Calculated properties

crystal & symmetry & system & theory & cell volume per atom [Å^3/atom] & expt. \\
\hline
HfZr3Cu2 & P4mm & - & vdW-DF-cx & 18.7 & - \\
hexagonal CaSe & P63/mmc, hexagonal & - & DFT (LDA) & 29.8 & - \\
Nb2RuN & P-6m2 & - & DFT (r2SCAN) & 13.5 & - \\
monoclinic MgHg3S2Te2 & Pm, monoclinic & - & DFT-PBEsol & 29.1 & - \\
B8 BaO & - & - & DFT-PBEsol & 20.1 & - \\
cubic NbAl & P213, cubic & - & SevenNet-l3i5 (machine-learned potential) & 17.8 & - \\
zinc-blende BeSe & F-43m & - & DFT (LDA) & 16.5 & - \\
tetragonal Zn5Se4Te & I-4m2, tetragonal & +1% biaxial strain in the (100) plane & r²SCAN+D4 & 23.9 & - \\
HfRuAl2 & I-4m2 & - & DFT (r2SCAN) & 15.6 & - \\
β-Ta2N & - & - & rMS-RPBEl & 13.3 & - \\
K2NiF4-type Ba2SnO4 & - & -0.8% biaxial strain in the (001) plane & DFT (r2SCAN) & 16.3 & unstrained Ba2SnO4 (I4/mmm): volume = 16.17 Å³/atom (diffraction) \\
cubic Ni4Mg3In5 & P-43m, cubic & - & r²SCAN+rVV10 & 18.9 & - \\
MgAu2ZnAl & P3m1 & - & DFT (r2SCAN) & 18.0 & - \\
MgZnSn2Se3Te & Cm & - & MACE-MPA-0 (machine-learned potential) & 28.7 & - \\
tetragonal Hf3ZnAl2 & P4/mmm, tetragonal & - & DFT-PBEsol & 17.9 & - \\
monoclinic Sn2HfGeP4 & Cm, monoclinic & - & r²SCAN+D3(BJ) & 25.7 & - \\
tetragonal Hg4ZnS5 & I-4m2, tetragonal & +0.5% uniaxial strain along [100] & PET-OMAD-S (machine-learned potential) & 24.0 & - \\
greenockite (CdS) & - & +2% uniaxial strain along [0001] & PET-OMat-S (machine-learned potential) & 26.4 & unstrained CdS (P63mc): volume = 25.12 Å³/atom (diffraction) \\
anatase-type ZrO2 & - & - & DFT-PBEsol & 14.2 & ZrO2 (P21/c): volume = 11.74 Å³/atom (diffraction) \\
M-YTaO4 & - & at 4.5 GPa & hybrid DFT (HSE06) & 11.9 & YTaO4 (P2/c) at ambient pressure: volume = 12.22 Å³/atom (diffraction) \\
trigonal Cd3Mg3S4Te2 & P3m1, trigonal & - & DFT (r2SCAN) & 27.3 & - \\
rhombohedral CdAl4P4Se & R3m, rhombohedral & - & hybrid DFT (HSE06) & 21.8 & - \\
cubic K3NbSe4 & I-43m, cubic & - & DFT-PBEsol & 31.3 & - \\
Ba2SrZnS4 & Cmmm & - & DFT (r2SCAN) & 29.0 & - \\